DFT (PBEsol) predicts that PbMgS₂ (space group P4/mmm, tetragonal) has a volume of 22.2 Å³/atom.
MACE-MPA-0 (machine-learned potential) predicts that CdHgAsCl (space group P3m1) has a volume of 31.5 Å³/atom.
GFN1-xTB (tight binding) predicts that Al₂Ga₂PAs₃ (space group P4̄m2, tetragonal) (ε_biax = +1% in the (001) plane) has a volume of 22.8 Å³/atom.
r2SCAN meta-GGA gives ZnMg₃O₄ (space group Pm3̄m, cubic) a volume of 9.4 Å³/atom.
r2SCAN meta-GGA predicts that Al₂GaInSc₈N₁₂ (space group P1̄, triclinic) (ε_biax = -1.5% in the (001) plane) has a volume of 10.6 Å³/atom.
DFT-LDA gives Al₈ScEu (space group C2/m, monoclinic) a volume of 18.9 Å³/atom.
PET-OMat-S (machine-learned potential) gives Cu2SSe (space group P3m1) (at 10 GPa) a volume of 16.7 Å³/atom.
GFN1-xTB (tight binding) predicts that Al₃PAs₂ (space group P6₃mc, hexagonal) has a volume of 21.5 Å³/atom.
PET-MAD-S 1.6+D3(BJ) (machine-learned potential) gives β-magnesium silicide a volume of 20.8 Å³/atom. In the lab, Mg2Si (Fm-3m) shows a volume of 21.34 Å³/atom (diffraction).
DFT (PBEsol) gives alpha-copper indium diselenide (pressure: 3 GPa) a volume of 23.1 Å³/atom. Experiment gives CuInSe2 (I-42d) at ambient pressure a volume of 24.30 Å³/atom (293 K, diffraction).
DFT (PBEsol) gives TiZrBa₂O₆ (space group Fm3̄m, cubic) (ε_biax = +1.5% in the (001) plane) a volume of 13.8 Å³/atom.
r2SCAN meta-GGA gives CoPt₃GeSi₃ (space group Pm, monoclinic) a volume of 14.5 Å³/atom.
MACE-MPA-0 (machine-learned potential) predicts that W3Mo5N8 (space group P3m1) has a volume of 9.9 Å³/atom.
r2SCAN meta-GGA predicts that Al₃MgB₈ (space group Pmmm, orthorhombic) (ε_biax = +1.2% in the (001) plane) has a volume of 8.8 Å³/atom.
SCAN gives Pb₄SSe₃ (space group Pmmm, orthorhombic) a volume of 28.4 Å³/atom.
MACE-MPA-0 (machine-learned potential) predicts that GaIn₃N₄ (space group P6₃mc, hexagonal) has a volume of 14.9 Å³/atom.